SevenNet-l3i5 (machine-learned potential) run on CsVS2 (C2/c, no. 15), -3% axial strain in the [010] direction finished: lowest optical phonon at the zone centre (negative if imaginary) = 35.28 cm⁻¹
rev-vdW-DF2 run on S (Cmme), at 2 GPa finished: lowest optical phonon at the zone centre (negative if imaginary) = 97.39 cm⁻¹
PET-OMat-S+D3(BJ) (machine-learned potential) run on AlScIn2N4 (R-3m) finished: lowest optical phonon at the zone centre (negative if imaginary) = 94.18 cm⁻¹, mean lattice thermal conductivity at 300 K = 6.738 W/(m K), lattice thermal conductivity across the c axis at 300 K = 7.426 W/(m K), lattice thermal conductivity along the c axis at 300 K = 5.360 W/(m K), mean lattice thermal conductivity at 300 K with a single isotope of each element = 6.742 W/(m K)
HSE06 run on MgCd4O5 (I-4, no. 82), ε = -2.25% along [001], all other strain components zero finished: lowest optical phonon at the zone centre (negative if imaginary) = 85.14 cm⁻¹
HSE06 run on La2SrIn (P4/mmm, no. 123) finished: lowest optical phonon at the zone centre (negative if imaginary) = 55.72 cm⁻¹
SevenNet-l3i5 (machine-learned potential) run on BaMgAl3 (I-4m2, no. 119), -1% axial strain in the [100] direction finished: lowest optical phonon at the zone centre (negative if imaginary) = 86.62 cm⁻¹
MACE-MPA-0 (machine-learned potential) run on CdSnSiO5 (C2/c, no. 15), pressurized to 8 GPa finished: lowest optical phonon at the zone centre (negative if imaginary) = 18.31 cm⁻¹
r2SCAN run on Be3N2 (P6_3/mmc, no. 194), +2.4% biaxial strain parallel to (0001), zero out-of-plane strain finished: lowest optical phonon at the zone centre (negative if imaginary) = 216.8 cm⁻¹
PET-MAD-S 1.6 (machine-learned potential) run on RbKPdBr4 (Pmmm, no. 47), pressurized to 6 GPa finished: lowest optical phonon at the zone centre (negative if imaginary) = 79.73 cm⁻¹
PET-OMat-S (machine-learned potential) run on Cd4SSe2Te (R3m, no. 160), same cell size and shape as Hg4SSe2Te finished: lowest optical phonon at the zone centre (negative if imaginary) = 27.87 cm⁻¹
PBEsol run on BaZrO3 (I4/mcm, no. 140) finished: lowest optical phonon at the zone centre (negative if imaginary) = 24.64 cm⁻¹, mean electronic relative permittivity = 4.942, long-wavelength refractive index (mean over directions) = 2.223, birefringence (extraordinary less ordinary index) = 0.011; vs expt.: BaZrO3 (Pm-3m): electronic permittivity = 4
PBEsol run on CdZnGe2Bi4 (I-4, no. 82) finished: lowest optical phonon at the zone centre (negative if imaginary) = 17.45 cm⁻¹
r2SCAN run on Ta2VFeCo2 (C2/m, no. 12) finished: lowest optical phonon at the zone centre (negative if imaginary) = 109.8 cm⁻¹
MACE-MPA-0 (machine-learned potential) run on Sr2Au3Ge (R-3m, no. 166) finished: lowest optical phonon at the zone centre (negative if imaginary) = 11.84 cm⁻¹
PBEsol run on VNb4 (R-3m, no. 166) finished: lowest optical phonon at the zone centre (negative if imaginary) = 137.9 cm⁻¹, resistivity from phonons at 300 K (in the basal plane) = 31.23 μΩ cm, resistivity from phonons at 300 K (along c) = 27.61 μΩ cm, electron-phonon coupling constant λ = 1.429, electrons' mean free path at 300 K = 1.874 nm; vs expt.: V0.2Nb0.8 (alloy, Im-3m): electron–phonon coupling constant = 0.688 (by McMillan's formula, McMillan formula with mu*=0.13)
r2SCAN run on anti-B-sesquioxide-type Mg3N2 finished: lowest optical phonon at the zone centre (negative if imaginary) = 127.0 cm⁻¹